Formula & Space group & System & Theory & Remark & Result & experiment \\
\hline
AlO & Imm2 & -1% biaxial strain in the (010) plane & LAK & - & conduction-band effective mass 0.70 m0 & - \\
Sr8Sn3GeP8 & P1 & - & DFT-r2SCAN & doubtful: it includes the strain energy of another functional's geometry & formation energy from the elements -1.0 eV per atom & - \\
tetragonal Co1 Fe5 Ni2 & #139 & biaxial ε$_∥$ = +1%, (001) plane & DFT-PBEsol & - & magnetic moment per atom 1.9 μB/atom & - \\
orthorhombic Ge2 Sc7 Te2 & #44 & +1.5% strain along [001], no Poisson relaxation & DFT-PBEsol & - & DOS within ~0.4 eV of E$_F$ 1.021 states/eV per atom; elastic strain energy 1.472 meV per atom; applied uniaxial stress (σ > 0 for tension) 1.705 GPa & - \\
tetragonal Ag1 Gd1 Mg2 & #139 & - & PBEsol+SOC & - & DOS within ~0.4 eV of E$_F$ 1.163 states/eV per atom; largest local spin magnetic moment μ$_{spin}$ 6.867 Bohr magnetons; maximum absolute local orbital moment 0.100 Bohr magnetons & - \\
monoclinic Ag1 Au3 Pd4 V4 & #5 & biaxial ε$_∥$ = -1%, (001) plane & DFT-PBEsol & - & longest V bond length in the first coordination shell 2.782 Å; out-of-plane strain normal to (001) 0.991 % & - \\
monoclinic O16 Se1 Sr2 Te1 V4 & #12 & uniaxial strain ∥ [100]: +1% & DFT-HSE06 & - & calculated minimum direct band gap 2.547 eV & - \\
tetragonal Al2 Co2 Ir1 Rh1 Ti2 & #115 & - & vdW-DF-cx & doubtful: it includes the strain energy of another functional's geometry & formation energy from the elements -0.8 eV per atom & - \\
cubic Co1 Pt3 & #221 & +1% strain along [001], no Poisson relaxation & WC & - & magnetic moment per atom 0.7 μB/atom & unstrained Co0.25Pt0.75 (Pm-3m): saturation moment per atom 0.7 μB \\
orthorhombic Ca1 Cu1 O2 & #65 & at a pressure of 16 GPa & DFT-r2SCAN & - & longest Ca bond length in the first coordination shell 2.427 Å; relative change in volume ΔV/V$_0$ -9.935 % & - \\
rhombohedral Pb2 S4 Se3 Zn5 & #160 & - & PET-MAD-S 1.6 (machine-learned potential) & - & volume per atom 24 Å³ per atom & - \\
NaLaZr2O6 & R3 & -2.25% uniaxial strain along [1-100], other dimensions held & DFT-r2SCAN & - & elastic strain energy 6.211 meV per atom; applied uniaxial stress (σ > 0 for tension) -6.267 GPa & - \\
NaPuCO5 & P63/mmc & - & HISS & - & largest local spin magnetic moment μ$_{spin}$ 2.434 Bohr magnetons & - \\
trigonal In2 Lu1 O6 Y1 & #164 & - & DFT-PBEsol & - & volume per atom 14 Å³ per atom & - \\
TiMo2S6 & Cm & - & r2SCAN+D3(BJ) & - & d$_{min}$(Mo–first shell) 2.375 Å; longest Mo bond length in the first coordination shell 2.436 Å & - \\
orthorhombic F3 N1 S1 & #62 & - & DFT (LDA) & - & calculated minimum direct band gap 4.160 eV & - \\
CsCl-type RhIn & - & biaxial ε$_∥$ = +3%, (001) plane & PET-OMAD-S (machine-learned potential) & - & volume per atom 17 Å³ per atom & unstrained RhIn (Pm-3m): volume 16.32 Å³/atom (diffraction) \\
monoclinic F6 Mg1 V1 & #12 & biaxial ε$_∥$ = +1%, (100) plane & HISS & - & calculated bandgap energy 3.8 eV & - \\
triclinic C$_2$H$_2$BClF$_3$N & #2 & at a pressure of 1 GPa & HSE06+D3(BJ) & - & calculated bandgap energy 6.4 eV & - \\
cubic thallium astatide & #225 & - & DFT-r2SCAN & - & volume per atom 46 Å³ per atom & - \\
tetragonal Nb5 Ru1 & #123 & biaxial ε$_∥$ = -1%, (001) plane & DFT-r2SCAN & - & volume per atom 17 Å³ per atom & - \\
orthorhombic Ge4 Se1 Te3 & #26 & biaxial ε$_∥$ = +1.5%, (001) plane & GW (G₀W₀@r2SCAN) & - & calculated bandgap energy 0.7 eV & - \\
cubic Ag1 Rh7 & #225 & - & LDA+SOC & - & bulk modulus 288 GPa & - \\
monoclinic Ga2 S1 Se1 & #8 & uniaxial strain ∥ [100]: -1% & HSE06+D3 & - & lattice parameter a 9.840 Å; unit cell dimension b 3.696 Å; c 5.677 Å; density ρ 4.179 g/cm³; mean nearest-neighbor separation 2.380 Å; d$_{min}$(S–first shell) 2.351 Å & - \\
orthorhombic Al2 Co1 Sn1 & #63 & - & DFT-HSE06 & - & DOS within ~0.2 eV of E$_F$ 0.276 states/eV per atom; shear modulus (VRH average) 62.71 GPa; isotropic Young's modulus in the Voigt–Reuss–Hill (VRH) scheme 160.1 GPa; ν$_H$ 0.276; isotropic aggregate V$_P$ 5.760 km/s; polycrystalline shear wave velocity 3.204 km/s & - \\
tetragonal Au1 In2 Ni2 & #107 & - & DFT-HSE06 & doubtful: it relaxed to a cell whose proportions differ from the given one's by over 8% & volume per atom 17 Å³ per atom & - \\
orthorhombic Al1 Fe5 Ni6 & #71 & - & EAM (force field) & - & lowest zone-center optical phonon frequency (negative if imaginary) 94.85 1/cm & - \\
rhombohedral Hf3 Se1 Te2 & #155 & - & PET-OMat-S (machine-learned potential) & - & lowest zone-center optical phonon frequency (negative if imaginary) 89.39 1/cm & - \\
tetragonal cesium tetrafluoroaurate & #123 & - & SevenNet-0 (machine-learned potential) & - & formation energy from the elements -1.6 eV per atom & - \\
orthorhombic As2 Pd5 Sn1 & #71 & with the lattice vectors of Ni$_5$SnAs$_2$ & DFT-r2SCAN & - & calculated bandgap energy 0.0 eV & - \\
tetragonal Ir3 Si1 & #140 & biaxial ε$_∥$ = +1.5%, (001) plane & DFT-PBEsol & - & DOS within ~0.2 eV of E$_F$ 0.643 states/eV per atom; elastic strain energy 9.306 meV per atom; mean in-plane stress σ$_∥$ (positive = tensile) 7.013 GPa & - \\
cubic zinc gallium selenide & #227 & uniaxial strain ∥ [110]: -4.5% & r2SCAN0 & - & calculated minimum direct band gap 2.144 eV & unstrained ZnGa2Se4 (defective stannite, I-42m): band gap 2.32 eV (single crystal, 298 K, optical absorption) \\